First-principles data

| Compound | Symmetry | Case | Method | Remark | Result | expt. |
|---|---|---|---|---|---|---|
| CdBiO2Cl | No. 11 | - | PBE+D3 | - | mean atomic volume 20 Å³/atom | volume 18.65 Å³/atom (293 K, diffraction) |
| PtNiGeSi (010) | No. 26 | thickness t = 12.0 Å | revPBE | - | vacuum work function 4.4 eV | - |
| Fe2AsCl | No. 99 | nanosheet, 1-layer | DFT (LDA) | doubtful: it includes the strain energy of another functional's geometry | formation enthalpy 0.0 eV/atom | - |
| NiAs-type TiAs | P63/mmc | (11-20) surface, 5.4 Å film | DFT-PBEsol | - | surface formation energy 1.7 J m⁻² | - |
| BaCa | No. 221 | - | PET-OMat-S (machine-learned potential) | - | mean atomic volume 53 Å³/atom | - |
| SrAg2Ge2 | I4/mmm | - | DFT-PBEsol | - | density of electronic states g(E) within roughly 0.4 eV on either side of the Fermi level 0.318 states/eV per atom | - |
| Hf3AlN | No. 63 | - | DFT-PBEsol | - | unit cell dimension a 3.280 Å; length of lattice vector b 11.29 Å; unit cell dimension c 8.812 Å; crystallographic density Dx 11.73 g/cm^3; average nearest-neighbor distance 2.346 Å; shortest interatomic distance 2.214 Å | Hf3AlN (phase not stated): density 11.2 g/cm³ (ceramic) |
| MoN | P63/mmc | (11-20) surface, 7.1 Å film | DFT-PBE | - | surface formation energy 2.3 J m⁻² | - |
| PtPdSi2 (100) | No. 31 | thickness t = 7.1 Å | DFT-PBEsol | doubtful: it includes the strain energy of another functional's geometry | surface formation energy 1.6 J m⁻² | - |
| LiAgNb2Te6 | No. 12 | - | DFT-PBEsol | - | mean atomic volume 25 Å³/atom | - |
| Ga2AsSb (11-20) | No. 156 | thickness t = 4.2 Å | PBE+D3(BJ) | - | ionisation energy 5.3 eV | - |
| MoGeSi (100) | No. 107 | thickness t = 6.6 Å | DFT (LDA) | - | density of electronic states g(E) within roughly 0.2 eV on either side of the Fermi level 0.789 states/eV per atom | - |
| wurtzite GaP | P63mc | (10-10) surface, 10.1 Å film | revPBE+D3 | - | ionisation energy 5.2 eV | GaP (F-43m): ionisation energy 5.86 eV |
| 1T-Nb2CS2 | P-3m1 | sheet, 1 layer | PBE+D3(BJ) | - | vacuum work function 5.5 eV | - |
| Bi3SbSeTe5 | No. 1 | neutral antisite selenium on the tellurium sublattice (site 2 of 5), calculated in a cell of 30 atoms | r²SCAN+D3(BJ) | - | calculated maximum gap around the Fermi energy 0.202 eV; calculated gap between the highest occupied and lowest unoccupied levels 0.202 eV | - |
| ZrPtS2Se2 | Pm | sheet, 4 layers | DFT-PBE | doubtful | ionisation energy 5.1 eV | - |
| Li2Mg4CoAu | No. 166 | - | DFT-PBEsol | - | unit cell dimension a 4.516 Å; unit cell dimension c 22.21 Å; crystallographic density Dx 4.660 g/cm^3; average nearest-neighbor distance 2.700 Å; shortest interatomic distance 2.660 Å | - |
| WS2 | - | neutral vacancy on the tungsten sublattice in a sheet, calculated in a cell of 36 atoms | DFT-HSE06 | - | calculated maximum gap around the Fermi energy 0.956 eV; calculated gap between the highest occupied and lowest unoccupied levels 0.787 eV | - |
| Mg3PSb | No. 67 | - | PBE+D3(BJ) | - | mean atomic volume 24 Å³/atom | - |
| Cd2SeS | No. 115 | - | DFT-PBEsol | - | Debye temperature from elastic constants 198.3 K | - |
| H4MnO2BrCl | No. 8 | - | TPSS | doubtful: it includes the strain energy of another functional's geometry | formation enthalpy -1.0 eV/atom | - |
| MgZn2O3 | No. 156 | gallium-on-zinc substitution (site 1 of 2), 1/8 substitution | DFT-PBEsol | - | substitutional energy -0.1 eV | - |
| FeCoMnNi (110) | No. 99 | thickness t = 4.1 Å | DFT-PBE | - | magnetic moment per atom 2.2 μB per atom | - |
| AgAuSSe (11-20) | No. 160 | thickness t = 8.0 Å | DFT-PBEsol | - | vacuum work function 5.8 eV | - |
| CdI2-type VTe2 | - | - | HSEsol | - | calculated bandgap energy 0.0 eV | - |
| LaLuO3 | No. 164 | neutral vacancy on the oxygen sublattice (12-fold site), relative to the pure elements, supercell of 30 atoms | DFT-PBEsol | - | energy of formation 6.3 eV | - |
| BiNbC2 | No. 160 | - | PBE+D3(BJ) | - | unit cell dimension a 3.463 Å; unit cell dimension c 21.19 Å; crystallographic density Dx 7.376 g/cm^3; average nearest-neighbor distance 2.121 Å; average spacing between adjacent layers 7.064 Å | - |
| PbSnS2 | No. 11 | nanosheet, 3-layer stack | LDA (VWN) | doubtful: the cells may differ in a second way, such as a distortion that only some of them made, so their differences needn't come from the stated change | calculated bandgap energy 0.9 eV | bulk PbSnS2 (Pnma): optical gap 1.05 eV |
| Ti5Te4 | I4/m | neutral Ti-on-Te antisite, 27-atom cell, Te-rich | DFT-PBE | - | energy of formation 4.5 eV | - |
| EuCuAs | No. 194 | neutral antisite copper on the arsenic sublattice, relative to the pure elements, supercell of 24 atoms | DFT-r2SCAN | doubtful: it includes the strain energy of another functional's geometry | energy of formation 3.1 eV | - |
| wurtzite CdTe (10-10) | No. 186 | thickness t = 4.0 Å | HSE06@PBE | - | calculated bandgap energy 2.5 eV | CdTe (P63mc): band gap 1.47 eV (film, UV-Vis absorption) |
| Hf2NiCu (010) | No. 38 | thickness t = 9.7 Å | optB88-vdW | doubtful: it includes the strain energy of another functional's geometry | surface formation energy 2.0 J m⁻² | - |